At the r²SCAN+rVV10 level, BiGeNbSe6 (C2/c) shows a theoretical electronic band gap of 0.95 eV.

At the r²SCAN level, Sc3Ti3Mn6Ge4Si2 (P-62m) shows a theoretical electronic band gap of 0.00 eV.

At the HSE06 level, Ba3SrTa2Mo2O12 (Pn-3m) shows a theoretical electronic band gap of 1.35 eV.

At the r²SCAN+rVV10 level, Cs2PtI6 (Fm-3m) shows a theoretical electronic band gap of 0.56 eV. When Cs2PtI6 (Fm-3m) is measured, the optical gap is 1.3 eV (powder, UV-vis-NIR with integrating sphere).

At the r²SCAN level, Ge2N (P-3m1) shows a theoretical electronic band gap of 0.00 eV.

According to r²SCAN+rVV10, In2GeS (I-42d) has a theoretical electronic band gap of 0.39 eV.

At the r²SCAN level, Ir2FeAl (Fm-3m) shows a theoretical electronic band gap of 0.00 eV.

At the r²SCAN level, TiIr2O6 (P21/c) shows a theoretical electronic band gap of 0.00 eV.

At the HSE06 level, Y3ScO6 (R-3) shows a theoretical electronic band gap of 6.22 eV.

According to r²SCANh, MnRuIrBe (P4mm) has a theoretical electronic band gap of 0.00 eV.

At the r²SCAN+rVV10 level, ZnIn2SnSb4 (I-4) (remark: without spin-orbit coupling) shows a theoretical electronic band gap of 0.15 eV.

According to HSE06, Li3FeN2 (Ia-3) has a theoretical electronic band gap of 2.64 eV.

At the HSE06 level, Ba7ScHf6O20(OH) (P1) shows a theoretical electronic band gap of 5.13 eV.

According to HSE06, Cs2HgS2 (Pbam) has a theoretical electronic band gap of 3.29 eV.

According to r²SCAN+rVV10, Cu3VS3 (P1) has a theoretical electronic band gap of 0.00 eV.

According to r²SCAN+U, Ca2TiF6 (I4/mmm) has a theoretical electronic band gap of 2.68 eV.

According to r²SCAN, Mg2Ga2O5 (Imma) (nonmagnetic calculation) has a theoretical electronic band gap of 3.90 eV.

According to r²SCAN, ZnGa2TiO6 (C2) has a theoretical electronic band gap of 2.83 eV.

According to r²SCAN, Ba2Sr3Ga3Pa3TiO18 (P3) has a theoretical electronic band gap of 2.48 eV.

At the r²SCAN+rVV10 level, CsBiTe2 (R-3m) shows a theoretical electronic band gap of 1.37 eV.

At the r²SCAN level, Ca2CuSnGeAs (R3m) shows a theoretical electronic band gap of 0.00 eV.

According to r²SCAN, Pr2Co2In (I41/amd) (remark: 4f levels left out) has a theoretical electronic band gap of 0.00 eV.

At the r²SCAN level, SrMoSiO6 (P2/c) shows a theoretical electronic band gap of 4.18 eV.

According to HSE06, ordered W0.5Mo0.5O3 (P212121) has a theoretical electronic band gap of 4.18 eV.

At the HSE06 level, Na4(OCN)I3 (Pnma) shows a theoretical electronic band gap of 4.52 eV.

According to r²SCAN+rVV10, ZnSi2Bi2 (P3) has a theoretical electronic band gap of 0.00 eV.

At the r²SCAN level, Al2O3 (C2/m) shows a theoretical electronic band gap of 5.95 eV. Measurements on it find a band gap of 7.4 eV (θ).

According to r²SCAN, SrY2BiSe6 (P2/m) has a theoretical electronic band gap of 1.19 eV.

According to r²SCAN, B2 MnZn has a theoretical electronic band gap of 0.00 eV.

According to r²SCAN+rVV10, CrSn3P4 (P-1) has a theoretical electronic band gap of 0.00 eV.

According to r²SCAN, Sn5C (Pm) has a theoretical electronic band gap of 0.00 eV.

According to HSE06, Al4(P2S6)3 (C2) has a theoretical electronic band gap of 3.21 eV.